| compound | space group | system | functional | remark | result | observed |
|---|---|---|---|---|---|---|
| AsS2Sb3Se4 | Cm, monoclinic | - | r2SCAN+rVV10+SOC | - | E_f -0.24 eV/atom | - |
| VPd intermetallic | P4/nmm, tetragonal | - | PBEsol | - | V/N 13.9 Å3/atom | - |
| sodium indium bromide (NaInBr4) | I-4, tetragonal | - | PBEsol | - | E_f -1.17 eV/atom | - |
| kesterite Cu2ZnGeS4 | I-4 | -1.5% biaxial strain in the (110) plane | HSE06 | - | computed energy gap 2.06 eV | unstrained Cu2ZnGeS4 (I-4): band gap = 2.25 eV (single crystal, spectroscopic ellipsometry at room temperature) |
| Pt2Se5TeZr | Cm, monoclinic | - | HSE06+D3(BJ) | - | E_f -0.70 eV/atom | - |
| manganese(II) oxide | Cmc21, orthorhombic | - | TASK | - | net spin moment 0.00 μB per atom | - |
| HfPtS5SeSn | P1, triclinic | - | rVV10 | - | E_f -0.78 eV/atom | - |
| ZrIn3 intermetallic | I4/mmm, tetragonal | under biaxial strain of -1.2% in the (001) plane | LDA | without LO-TO splitting | highest-frequency Γ mode without LO–TO splitting 203 cm-1 | - |
| rutile vanadium dioxide | P42/mnm, tetragonal | +2% uniaxial deformation along [110] | PBEsol | - | V/N 9.7 Å3/atom | unstrained VO2 (P42/mnm): volume = 9.77 Å³/atom (diffraction) |
| zinc tungstate | I41/a, tetragonal | - | vdW-DF-cx | - | V/N 10.9 Å3/atom | ZnWO4 (P2/c): volume = 11.03 Å³/atom (diffraction) |
| In2MnS2Se2 | P1, triclinic | - | PBEsol | - | V/N 25.5 Å3/atom | - |
| CsCl-type MnPd | - | under biaxial strain of -1.2% in the (001) plane | PBEsol | not the ground state; doubtful | Fermi velocity averaged over the Fermi surface 4.906 10⁵ m/s; strain energy per atom -1.764 meV atom⁻¹ | - |
| AsIn6P2Sb3 | C2/m, monoclinic | - | PET-MAD-S 1.6 (machine-learned potential) | - | vt (polycrystal) 1.917 km s⁻¹; θD^el 219.3 K | - |
| LaW2Al4 intermetallic | I4/mmm, tetragonal | - | HSE06 | - | computed energy gap 0.00 eV | - |
| vanadium aluminum carbide MAX phase | P63/mmc, hexagonal | under biaxial strain of -0.5% in the (10-10) plane | HSE06 | - | computed energy gap 0.00 eV | unstrained V2AlC (MAX phase, P63/mmc): band gap = 0 eV (a metal, no gap) |
| potassium lead tin chloride (K2PbSnCl6) | R3, rhombohedral | - | r2SCAN+rVV10+SOC | - | directional harmonic mean hole mass ⟨1/mh*⟩⁻¹ 0.887 m_e | - |